Computed values

compound, symmetry, system, functional, result, measured
AgIn2, R3m, -, DFT-PBE, a-axis lattice constant 3.454 Å; cell parameter along the c axis 20.80 Å; density ρ 7.822 g/cm³; mean NN distance 2.962 Å; minimum first-shell coordination distance d_min of In 2.959 Å; longest center-to-vertex distance in the In coordination polyhedron 3.454 Å, -
HfRhGe, P-62m, -, DFT-r2SCAN, a-axis lattice constant 6.569 Å; cell parameter along the c axis 3.912 Å; density ρ 12.06 g/cm³; mean NN distance 2.603 Å; minimum first-shell coordination distance d_min of Rh 2.516 Å; longest center-to-vertex distance in the Rh coordination polyhedron 3.123 Å, "a = 6.591, c = 3.882 Å (X-ray powder diffraction)"
ZrTiNb4N6, C2, -, DFT-r2SCAN, a-axis lattice constant 5.490 Å; unit-cell edge length b 9.207 Å; cell parameter along the c axis 5.382 Å; density ρ 7.630 g/cm³; mean NN distance 2.158 Å; conventional-cell β 107.9 °, -
wurtzite aluminum monophosphide, -, -, DFT-PBEsol, a-axis lattice constant 3.862 Å; cell parameter along the c axis 6.339 Å; density ρ 2.351 g/cm³; mean NN distance 2.367 Å; minimum first-shell coordination distance d_min of Al 2.367 Å; longest center-to-vertex distance in the Al coordination polyhedron 2.376 Å, AlP (F-43m): density 2.38 g/cm³ (298 K)
Li2TaNbO6, P4/m, at 6 GPa, DFT-PBE, a-axis lattice constant 5.341 Å; cell parameter along the c axis 3.907 Å; density ρ 5.718 g/cm³; mean NN distance 2.041 Å, -
delafossite copper indium oxide, -, -1% biaxial strain in the (10-10) plane, DFT-PBEsol, a-axis lattice constant 3.328 Å; cell parameter along the c axis 17.13 Å; density ρ 6.442 g/cm³; mean NN distance 1.902 Å; minimum first-shell coordination distance d_min of O 1.812 Å; longest center-to-vertex distance in the O coordination polyhedron 1.812 Å, "unstrained CuInO2 (R-3m): a = 3.292, c = 17.388 Å (diffraction)"
PbFe2SnO6, R3, -1.6% uniaxial strain along [0001], DFT-PBEsol, a-axis lattice constant 5.406 Å; cell parameter along the c axis 13.88 Å; density ρ 7.569 g/cm³; mean NN distance 2.005 Å; minimum first-shell coordination distance d_min of Pb 2.412 Å; longest center-to-vertex distance in the Pb coordination polyhedron 2.584 Å, -
BST 50/50, Amm2, +1.5% biaxial strain in the (001) plane, DFT-PBE, a-axis lattice constant 8.037 Å; unit-cell edge length b 5.777 Å; cell parameter along the c axis 5.685 Å; density ρ 5.243 g/cm³; mean NN distance 2.064 Å; minimum first-shell coordination distance d_min of Ba 2.761 Å, -